| Compound | Symmetry | Case | Method | Remark | Theoretical bandgap [eV] | expt. |
|---|---|---|---|---|---|---|
| InGa5P3As3 | P3m1 | on the lattice of InGa5P3Sb3 | r2SCAN meta-GGA | - | 0.00 | - |
| rutile hafnium dioxide | - | - | HSE06 hybrid DFT | - | 5.64 | HfO2 (phase not stated): band gap 5.8 eV (approximate) |
| AgHg2BSe4 | I-4 | +0.8% biaxial strain in the (001) plane | optPBE-vdW | - | 0.00 | - |
| In3Al3P5Bi | P3m1 | - | HSE03 | - | 0.00 | - |
| GaAlO3 | P21/m | in the ScAlO3 lattice | r2SCANh | - | 4.06 | GaAlO3 (alloy, R-3c): band gap 6.45 eV (film, XPS energy-loss onset) |
| RbYF4 | P4/mmm | - | CAM-B3LYP | - | 11.25 | - |
| SrMgAgSn2 | I-4m2 | uniaxial strain ε = +1.5% along [001] | AM05 | - | 0.00 | - |
| Hg5Se4Te | R3m | - | DFT (PBEsol) | - | 0.00 | - |
| SrYAu2Zn2 | C2/m | - | HSEsol | - | 0.00 | - |
| HfSnO4 | Cmmm | at a pressure of 9 GPa | DFT (PBEsol) | - | 2.60 | - |
| V2TiSiC4 | P3m1 | +2.25% uniaxial strain along [0001], other dimensions held | HSE06 hybrid DFT | - | 0.00 | - |
| ZnIn4N4S | R3m | - | r2SCAN+rVV10 | - | 0.00 | - |
| CaHN | Ama2 | - | HSE06 hybrid DFT | - | 3.61 | - |
| La2NiGa | R3m | - | HSE06 hybrid DFT | doubtful: it relaxed to a cell whose proportions differ from the given one's by over 8% | 0.00 | - |
| CsPSSe2 | Immm | uniaxial strain ε = +1.6% along [100] | DFT (PBEsol) | - | 1.20 | - |
| carborundum | Imm2 | - | HSE06 hybrid DFT | - | 0.45 | SiC (4H, P63mc): band gap 3.28 eV (300 K) |